## YSc3In2P5N in C2/m
DFT (LDA) results
remark: doubtful: it includes the strain energy of another functional's geometry
formation energy: -0.9 eV/atom

## Rb2Sn2O3 in R-3m
PBE+D3(BJ) results
formation energy: -1.5 eV/atom

## rhombohedral LaAlO3 in No. 167
DFT-PBE results
formation energy: -3.3 eV/atom
experimental value: formation enthalpy -1801.6 kJ/mol (perovskite, 298 K)

## ordered Sn0.25Ge0.75 in No. 160
PBE+D3 results
remark: doubtful: it includes the strain energy of another functional's geometry
formation energy: 0.1 eV/atom

## GaAlNAs in No. 156
MACE-MPA-0 (machine-learned potential) results
formation energy: -0.5 eV/atom

## WMoS4 in C2/m
SevenNet-l3i5+D3(BJ) (machine-learned potential) results
formation energy: -1.0 eV/atom

## Rb3TlGa4Se4Te4 in No. 21
DFT (LDA) results
remark: doubtful: it includes the strain energy of another functional's geometry
formation energy: -0.7 eV/atom

## PdIr3Co6 in No. 6
DFT-PBEsol results
formation energy: 0.1 eV/atom

## BaSO3 in P21/m
MACE-MPA-0+D3(BJ) (machine-learned potential) results
formation energy: -2.5 eV/atom
experimental value: formation enthalpy -1182.6 kJ/mol (monoclinic, 298.15 K)

## HfZr3CN3 in No. 38
PBE+SOC results
remark: doubtful: it includes the strain energy of another functional's geometry
formation energy: -1.6 eV/atom

## Cd2Zn3S3Se2 in No. 160
DFT (LDA) results
formation energy: -0.7 eV/atom

## ordered NbAs0.5P0.5 in No. 44
DFT-PBEsol results
formation energy: -0.9 eV/atom

## LuScPt2Bi2 in No. 160
DFT-PBE results
formation energy: -0.9 eV/atom

## PbCaH4 in No. 31
DFT-r2SCAN results
formation energy: -0.1 eV/atom

## CoTi in No. 221
DFT (LDA) results
remark: doubtful
formation energy: -0.4 eV/atom
experimental value: formation enthalpy -82.6 kJ/mol (298 K, direct synthesis calorimetry)

## CaTiO2Te in No. 156
DFT-r2SCAN results
remark: doubtful: it includes the strain energy of another functional's geometry
formation energy: -2.5 eV/atom

## Ga2AlAs3 in No. 44
DFT-PBE results
remark: doubtful: it includes the strain energy of another functional's geometry
formation energy: -0.4 eV/atom

## TiSi2O6 in No. 5
SevenNet-0 (machine-learned potential) results
formation energy: -2.9 eV/atom

## TaPb2SiGe4 in P-42m
DFT-r2SCAN results
formation energy: 0.5 eV/atom

## ordered HgSe0.25Te0.75 in No. 8
DFT-r2SCAN results
formation energy: -0.2 eV/atom

## Zn8SeS6O in No. 216
DFT-PBEsol results
formation energy: -0.8 eV/atom

## Sn2S3Se in Pm, sheet, 1 layer
PET-OMat-S+D3(BJ) (machine-learned potential) results
formation energy: -0.4 eV/atom

## SnSb2S2Te2 in No. 160, nanosheet, 1 layer
r²SCAN+rVV10 results
remark: doubtful: it includes the strain energy of another functional's geometry
formation energy: -0.2 eV/atom

## NbMoS4 in No. 31
DFT (LDA) results
remark: doubtful: it includes the strain energy of another functional's geometry
formation energy: -0.9 eV/atom

## Ba2Fe4P3Br3 in No. 38
PET-OMat-S (machine-learned potential) results
formation energy: -0.6 eV/atom

## CaPd2Ge2 in No. 139
optB88-vdW results
remark: doubtful: it includes the strain energy of another functional's geometry
formation energy: -0.6 eV/atom

## AlGa3N4 in Pm-3m
DFT-r2SCAN results
formation energy: -0.5 eV/atom

## WSeTe in No. 160, nanosheet, 1 layer
PBE+D3(BJ) results
formation energy: -0.2 eV/atom

## Ge2Sb2S5 in Cm
DFT (LDA) results
formation energy: -0.3 eV/atom

## ordered Sn0.375Ge0.625 in No. 8
DFT-PBEsol results
remark: doubtful: it includes the strain energy of another functional's geometry
formation energy: 0.1 eV/atom

## ScTaRu2 in Fm-3m
DFT-PBE results
remark: doubtful: it includes the strain energy of another functional's geometry
formation energy: -0.6 eV/atom

## InSc2GaO6 in No. 146
DFT-PBE results
remark: doubtful: it includes the strain energy of another functional's geometry
formation energy: -2.6 eV/atom